DFT results

Compound & Space group & Case & Functional & Remark & Result & measured \\
\hline
ordered Sc0.8In0.2N & R-3m & - & PET-MAD-S 1.6 (machine-learned potential) & - & shear modulus (Hill average) 143.9 GPa; Young's modulus (Hill average) 347.3 GPa; elastic constant C11 409.6 GPa; elastic constant C12 97.99 GPa; elastic constant C13 88.28 GPa; elastic constant C33 407.6 GPa & - \\
gallium aluminum phosphide (GaAl6P7) & R3m & - & revPBE & - & volume 21.3 Å³ per atom & - \\
high quartz (SiO2) & - & [1-100] axis strained by +4.5%, remaining dimensions unchanged & r²SCAN & doubtful & hole mass (harmonic mean over directions) 2.637 m_e; energy relative to the unstrained cell 17.52 meV/atom & - \\
ordered In0.25Al0.75As & R3m & biaxial ε∥ = +1.6%, (0001) plane & GGA-PBE & - & strain normal to the (0001) plane -0.783 % & - \\
hafnium chromium aluminum carbide (HfCrAlC) & P63mc & - & GGA-PBE & - & formation energy -0.38 eV per atom & - \\
CuInC2O6 & R-3 & at 3 GPa & GGA-PBEsol & - & lattice constant a 4.765 Å; lattice constant c 15.29 Å; density 4.944 g/cm³; mean distance to the nearest neighbour 1.470 Å; shortest distance from C to its first shell of neighbours 1.296 Å; longest distance from C to its first shell of neighbours 1.296 Å & - \\
GeC5Si2 & Cm & [100] axis strained uniaxially by +2% & GGA-PBE & - & energy relative to the unstrained cell 6.470 meV/atom; uniaxial stress, positive in tension 10.73 GPa & - \\
ordered AlAs0.125P0.125Sb0.75 & Amm2 & +5.4% shear deformation between [001] and [100] & GGA-PBEsol & - & energy relative to the unstrained cell 9.853 meV/atom; shear stress 2.147 GPa & - \\
Bi4AsO4Br & C2/m & [100] axis strained uniaxially by -1% & SevenNet-0 (machine-learned potential) & - & energy relative to the unstrained cell 0.403 meV/atom; uniaxial stress, positive in tension -0.634 GPa & - \\
copper zinc oxide (CuZnO2) & P3m1 & - & AM05 & - & density of states within about 0.2 eV of the Fermi level 0.640 states/eV per atom; mean Fermi velocity 2.219 10⁵ m/s & - \\
SnSiO4 & Cmmm & +1.5% biaxial strain in the (010) plane & GGA-PBEsol & - & longest distance from Sn to its first shell of neighbours 2.074 Å & - \\
cadmium mercury zinc oxide (CdHg3Zn2O6) & P3m1 & at 9 GPa & r²SCAN & - & change in volume -7.961 % & - \\
ordered Ge0.75Si0.25 & R-3m & biaxial ε∥ = +1%, (0001) plane & Tersoff (force field) & - & energy relative to the unstrained cell 2.605 meV/atom; mean in-plane stress, positive in tension 1.867 GPa & - \\
niobium tungsten chromium nitride (Nb2WCrN4) & Amm2 & biaxial ε∥ = +1%, (001) plane & GGA-PBE & - & density of states within about 0.2 eV of the Fermi level 0.368 states/eV per atom; spin polarisation near the Fermi level 67.57 %; largest spin moment on one atom 1.709 μB & - \\
BaAlBO3F2 & P-62c & -1% biaxial strain in the (0001) plane & GGA-PBEsol & - & lattice constant a 4.830 Å; lattice constant c 9.419 Å; density 4.558 g/cm³; mean distance to the nearest neighbour 1.729 Å; shortest distance from O to its first shell of neighbours 1.375 Å; longest distance from O to its first shell of neighbours 1.375 Å & unstrained BaAlBO3F2 (P-62c): a = 4.888, c = 9.403 Å (single crystal, 296 K, single-crystal X-ray diffraction) \\
MnFeCo6 & P4/mmm & -0.8% biaxial strain in the (110) plane & SevenNet-0 (machine-learned potential) & - & energy relative to the unstrained cell 1.155 meV/atom; mean in-plane stress, positive in tension -2.116 GPa & - \\
rhombohedral MoS2 & - & +1.5% (0001) biaxial strain, out-of-plane dimension fixed & SevenNet-l3i5+D3(BJ) (machine-learned potential) & - & lowest optical phonon at the zone centre (negative if imaginary) 247.2 cm⁻¹ & - \\
scandium aluminum nitride (Sc2AlN3) & P-3m1 & - & GGA-PBEsol & without LO-TO splitting & highest zone-center phonon 698 cm⁻¹ & - \\
ordered AlP0.25As0.75 & Cm & -2.25% (001) biaxial strain, out-of-plane dimension fixed & PBE0@PBE & - & calculated smallest direct gap 3.190 eV & - \\
Co3Ni2Cu3Al8 intermetallic & Pmm2 & at 20 GPa & SevenNet-0 (machine-learned potential) & - & volume 11.2 Å³ per atom & - \\
Al3NPSb & P3m1 & - & WC & - & density of states within about 0.2 eV of the Fermi level 0.270 states/eV per atom & - \\
cobalt blue (CoAl2O4) & - & in the CoFe2O4 lattice & RPBE & - & magnetic moment 0.43 μB per atom & - \\
TiScO3 & R3c & - & MACE-MPA-0 (machine-learned potential) & - & formation energy -3.31 eV per atom & - \\
fcc Ti & - & - & SCAN & - & bulk modulus 124 GPa & Ti (hcp, P63/mmc): bulk modulus 107 GPa (polycrystal) \\
PbGeAs2 & - & sheet & GGA-PBEsol & doubtful: the result may have an error that comes from the set-up or the analysis & mean in-plane Young's modulus of the sheet 53.44 N/m & - \\
TiMn2 Laves phase & - & - & rSCAN & - & density of states within about 0.4 eV of the Fermi level 1.195 states/eV per atom & - \\
TiSi3O8 & C222 & - & PW91 & - & electron effective mass 3.40 electron masses & - \\
Sn2SSe2Te & - & sheet, on the lattice of Zr2SSe2Te & GGA-PBE & doubtful & work function 5.19 eV & - \\
titanium molybdenum nitride (TiMoN) & I41md & biaxial ε∥ = -0.8%, (001) plane & SevenNet-l3i5 (machine-learned potential) & - & energy relative to the unstrained cell 2.301 meV/atom; mean in-plane stress, positive in tension -3.864 GPa & - \\
europium ruthenium silicide (Eu2Ru5Si9) & I4/mmm & - & PBE+U & - & magnetic moment 0.00 μB per atom & - \\
InB2P3 & R3 & - & GGA-PBE & - & calculated band gap 0.50 eV & - \\
scandium gallium nitride (Sc5GaN6) & C2/m & - & r²SCAN & - & formation energy -1.83 eV per atom & - \\